monoclinic GeSi<sub>2</sub> (Cm), -0.75% strain applied along the [001] axis by PET-OMat-S (machine-learned potential) => E<sub>strain</sub> 0.457 meV/atom, uniaxial stress (+ tensile, − compressive) -0.908 GPa
ZrSnSe4 (P-3m1) by r²SCAN+D3(BJ) => ΔH<sub>f</sub> -1.01 eV atom⁻¹
triclinic YTaBr<sub>7</sub>Cl (P1), +2.4% isotropic strain within the (100) plane by PBE+D3(BJ) => lattice constant a 6.467 Å, unit-cell edge length b 6.706 Å, c lattice constant 7.967 Å, ρ 4.342 g cm⁻³, nearest-neighbor distance averaged over all atoms 2.537 Å, minimum distance from Cl to its nearest neighbors 2.402 Å
trigonal CdZnSeTe (P3m1), -1.5% strain applied along the [1-100] axis by DFT-PBE => theoretical E<sub>gap</sub> 0.61 eV
monoclinic LiYO2 (P21/c), -3.6% uniaxial strain along [010] by DFT-PBEsol => average volume per atom 12.6 Å3/atom [experimental value: unstrained LiYO2 (P21/c): volume = 12.87 Å³/atom (diffraction)]
Sc2O3 (P-3m1) by HSE03 => theoretical E<sub>g</sub>^dir 5.268 eV [experimental value: Sc2O3 (cubic, Ia-3): band gap = 6.0 eV]
cubic magnesia (Fm-3m), uniaxially strained by +3% along [111], zero transverse strain by DFT-PBEsol => hole conductivity effective mass (directional harmonic mean) 0.838 m_e, E<sub>strain</sub> 8.723 meV/atom, uniaxial stress (+ tensile, − compressive) 10.27 GPa
orthorhombic perovskite barium titanium oxide by RPBE => effective mass of electrons 1.04 m_e [experimental value: BaTiO3 (phase not stated): electron mass = 10 m_e (smallest effective mass, slightly oxygen-deficient)]
rhombohedral InB<sub>3</sub>Sb<sub>4</sub> (R3m) by HSEsol => theoretical E<sub>gap</sub> 0.00 eV
NbFeSb (F-43m) by PET-OMat-S (machine-learned potential) => polycrystalline shear modulus in the Voigt-Reuss-Hill approximation 88.44 GPa, VRH Young's modulus 220.4 GPa, c<sub>11</sub> 310.0 GPa, c<sub>12</sub> 62.04 GPa, c<sub>44</sub> 70.35 GPa, VRH Poisson's ratio 0.246
trigonal InAl<sub>3</sub>P<sub>2</sub>As<sub>2</sub> (P3m1) by DFT-PBEsol => hole conductivity effective mass (directional harmonic mean) 0.251 m_e
trigonal YSc<sub>3</sub>Al<sub>2</sub>N<sub>6</sub> (P-3m1) by DFT-PBE => average volume per atom 11.0 Å3/atom